Hf8InGaC4Te2 [#44] was studied in N12, where its calculated band gap equals 0.00 eV.
Within PBEsol, the (110) surface plane of Ti3TaRu2 [#123] (thickness t = 8.6 Å) is found to have a work function of 4.47 eV.
Within rMS-RPBEl, a neutral Ga-on-Al antisite (site 2 of 2) in Ir5GaAl4 [#123] (40-atom supercell, referenced to the pure elements) (remark: doubtful: it includes the strain energy of another functional's geometry) is found to have a formation energy of 1.19 eV.
The (100) surface plane of Hf5NbIn2 [#139] (thickness t = 4.3 Å) was studied in HSE06, where its density of states within about 0.2 eV of the Fermi level equals 0.817 states/eV per atom.
A 2D slab of Hf3Se2 [#139] (2 layers thick) was studied in r²SCAN+D3(BJ), where its calculated band gap equals 0.00 eV.
Within LDA, rutile SnO2 [#136] is found to have a calculated widest gap near the Fermi level of 0.891 eV and a calculated gap between filled and empty levels of 0.891 eV. Experimentally, it has a band gap of 3.54 eV (rutile, 298 K, direct).
The (100) surface plane of K3F2Br [#71] (thickness t = 10.7 Å) was studied in vdW-DF2, where its electron affinity equals 2.22 eV.
Within HSE06, the (11-20) surface plane of CaCu2S2 [#164] (thickness t = 7.7 Å) is found to have a calculated band gap of 2.24 eV.
MnFeCo2As2 [#26] was studied in r²SCAN+rVV10, where its density of states within about 0.4 eV of the Fermi level equals 0.531 states/eV per atom, its spin polarisation near the Fermi level equals -1.30 % and its largest spin moment on one atom equals 3.733 μB.
Ag4SiSe4 [#8] was studied in HSE06 (remark: doubtful: it includes the strain energy of another functional's geometry), where its formation energy equals -0.24 eV per atom.
Within r²SCAN+D3(BJ)-ATM, a P atom occupying an O lattice site in Ca3BSbO3 [#194] (substituted fraction x = 1/18) is found to have a net spin moment of the cell of 1 μB and a largest spin moment on one atom of 0.150 μB.
An In atom occupying an As lattice site in CdAs2 [#98] (substituted fraction x = 1/16) was studied in HSE06 (remark: doubtful: it includes the strain energy of another functional's geometry), where its substitution energy equals 1.91 eV.
Within r²SCAN, Ru5Ir6Co [#71] is found to have a density of states within about 0.4 eV of the Fermi level of 0.919 states/eV per atom, a spin polarisation near the Fermi level of -6.77 % and a largest spin moment on one atom of 1.919 μB.
ScFeSi [P-62m] was studied in PBEsol, where its volume equals 14.1 Å³ per atom.
Fe5Co4Ni [#83] was studied in SevenNet-0 (machine-learned potential) (remark: doubtful: it relaxed to a cell whose proportions differ from the given one's by over 8%), where its elastic constant C11 equals 153.1 GPa, its elastic constant C12 equals 56.67 GPa, its elastic constant C13 equals 82.86 GPa, its elastic constant C33 equals 120.0 GPa and its elastic constant C44 equals 65.51 GPa.
Within r²SCAN, the (11-20) surface of SrMg2Pt [R3m] (11.5 Å film) is found to have a work function of 3.16 eV.
Within SevenNet-l3i5 (machine-learned potential), a neutral Mn vacancy in Heusler Co2MnGa [Fm-3m] (32-atom cell, from the pure elements) is found to have a formation energy of 2.16 eV.
The (101) surface plane of Ca4AlSn3 [#140] (thickness t = 10.6 Å) was studied in PBEsol, where its surface energy equals 0.84 J/m².
The (010) surface plane of In2GaP2Sb [#8] (thickness t = 4.2 Å) was studied in r²SCAN+SOC, where its calculated band gap equals 1.84 eV.
Within HISS, the (11-20) surface plane of Cd4ZnO5 [#160] (thickness t = 3.5 Å) (remark: doubtful: it includes the strain energy of another functional's geometry) is found to have a surface energy of 0.59 J/m².
Within r²SCAN, the (010) surface plane of Y2SSe2 [#71] (thickness t = 11.2 Å) is found to have an electron affinity of 3.96 eV.
Within HSE06, PbZrO3 [#55] is found to have a lattice constant a of 5.918 Å, a lattice constant b of 11.79 Å and a lattice constant c of 8.211 Å. Measurements on it find a = 5.884, b = 11.787, c = 8.231 Å (100 K, diffraction, on the paper's own axes).
Neutral interstitial Cs in Cs2PdCuCl6 [#139] (30-atom supercell, referenced to the pure elements) was studied in PET-OMat-S (machine-learned potential), where its formation energy equals -0.56 eV.
The (001) surface plane of MgSe2 [#12] (thickness t = 9.7 Å) was studied in HISS+SOC, where its ionization energy equals 6.62 eV.